How well do first-principles methods describe MgHg2 (I4/mmm)?

Lattice constant c
- calculated, DFT (PBEsol): 8.76 Å
- calculated, DFT (PBE): 8.952 Å
- lab: 8.781 Å (C11b)
- lab: 8.78 Å (C11, CaC2 type)

Superconducting temperature
- calculated, isotropic Eliashberg theory in r2SCAN: 0.9 K
- calculated, anisotropic Eliashberg theory in PBEsol: 0.4 K
- calculated, isotropic Eliashberg theory in PBEsol: 0.3 K
- calculated, anisotropic Eliashberg theory in r2SCAN: 1 K
- lab: 4 K (tI6 (MoSi2))

Formation energy
- calculated, DFT (PBE): -0.141 eV/atom
- calculated, DFT (PBEsol): -0.216 eV/atom
- calculated, DFT (r2SCAN): -0.131 eV/atom
- calculated, MACE-MPA-0 (machine-learned potential): -0.122 eV/atom
- lab: -60.5 kJ/mol, or -0.209 eV/atom (formation enthalpy, 298 K, Knudsen effusion mass spectrometry)

Volume
- calculated, DFT (PBE): 22.77 Å³/atom
- calculated, PET-OMat-S (machine-learned potential): 22.88 Å³/atom
- calculated, MACE-MPA-0 (machine-learned potential): 22.55 Å³/atom
- calculated, DFT (PBEsol): 21.11 Å³/atom
- calculated, DFT (r2SCAN): 21.73 Å³/atom
- lab: 21.60 Å³/atom (diffraction)

Lattice constant a
- calculated, DFT (PBE): 3.909 Å
- calculated, DFT (PBEsol): 3.807 Å
- lab: 3.838 Å (MoSi2 type)

Band gap
- calculated, MS2: 0.00 eV
- calculated, PBE+D3(BJ): 0.00 eV
- calculated, DFT (PBE): 0.00 eV
- calculated, DFT (r2SCAN): 0.00 eV
- calculated, DFT (LDA): 0.00 eV
- calculated, DFT (PBEsol): 0.00 eV
- lab: 0 eV (tI6 (MoSi2), a metal, no gap)